crystal & space group & case & functional & result & observed \\
\hline
ScAlTeO$_6$ & P312 & - & HSE06 & ΔH$_f$ -2.38 eV/atom & - \\
1T-NbSe2 & P-3m1 & (0001) surface & r²SCAN+rVV10 & electron work function 5.11 eV & NbSe2 (P63/mmc): work function = 5.9 eV \\
Zn$_2$Si$_{15}$P$_2$S & P-4m2 & - & HSE06 & calculated band-gap energy 0.81 eV & - \\
monoclinic ZnSiO$_3$ pyroxene & - & - & HSE06 & calculated direct gap E$_g$^dir 5.70 eV & - \\
Sc$_5$GeS$_4$ & I4/m & - & r2SCAN & elastic shear modulus 63 GPa; elastic modulus (E) 156 GPa & - \\
KAuH$_3$(101) slab & P4/mbm & - & r²SCAN+rVV10 & surface energy σ 0.37 J m-2 & - \\
Ta$_3$SiN$_4$ & Pm-3m & - & r²SCAN, with independent particles & k$_{film}$(248 nm) 1.60; film n at 248 nm 1.50 & - \\
GeSi$_4$C$_5$ & I-4 & temperature: 300 & Boltzmann equation in PET-MAD, on a structure that the potential relaxed and DFT didn't & wave-like tunneling fraction of κ$_L$ at 300 K from the Boltzmann transport equation with a machine learning potential 0.08 %; four-phonon scattering fraction for heat-carrying phonons at 300 K (BTE, MLIP) 1.0 %; phonon mean free path at 50% cumulative lattice thermal conductivity at 300 K (BTE, machine-learning potential) 732.1 nm; a-axis lattice thermal conductivity at 300 K (BTE, machine-learned potential) 175.27 W/(m K); MLIP-BTE κ$_l$ ∥ b at 300 K 175.27 W/(m K); MLIP-based BTE lattice thermal conductivity along c at 300 K 164.71 W/(m K) & - \\